First-principles data

AlGa3O6 (R3), +2% biaxial strain in the (0001) plane
functional: CHGNet 0.3.0 (machine-learned potential)
volume: 9.9 Å³ per atom

AgCuHgGeSe4 (Ama2), -2.4% uniaxial strain along [100]
functional: CHGNet 0.3.0 (machine-learned potential)
volume: 25.9 Å³ per atom

Mo<sub>2</sub>Co<sub>3</sub>Ni<sub>3</sub> (P-6m2)
functional: PET-OMat-S (machine-learned potential)
volume: 11.6 Å³ per atom

CaAgO2 (P4/mmm)
functional: r²SCAN
volume: 13.0 Å³ per atom

Ir<sub>2</sub>NiCuAl<sub>2</sub> (P4mm), -3.6% uniaxial deformation along [110]
functional: MACE-MPA-0 (machine-learned potential)
volume: 12.8 Å³ per atom

Nb<sub>7</sub>Co<sub>6</sub> (R-3m)
functional: HSE
volume: 13.9 Å³ per atom

Ba2GdSbO6 (Fm-3m)
functional: GGA-PBEsol
volume: 15.1 Å³ per atom

Fe<sub>3</sub>Ge (Fm-3m), +1% biaxial strain parallel to (110)
functional: MACE-MPA-0 (machine-learned potential)
volume: 12.1 Å³ per atom
lab value: unstrained Fe3Ge (P63/mmc): volume = 12.21 Å³/atom (diffraction)

Sc<sub>3</sub>O (P6<sub>3</sub>/mcm)
functional: SevenNet-0 (machine-learned potential)
volume: 17.7 Å³ per atom

bcc Y (Im-3m), external pressure of 2 GPa
functional: PET-OMat-S (machine-learned potential)
volume: 31.0 Å³ per atom
lab value: Y (P63/mmc) at ambient pressure: volume = 33.79 Å³/atom (diffraction)

RuZn<sub>7</sub> (Fm-3m), -1% uniaxial deformation along [001]
functional: PET-MAD-S 1.6 (machine-learned potential)
volume: 13.8 Å³ per atom

Mg3HfRh8 (P3m1)
functional: AM05
volume: 15.5 Å³ per atom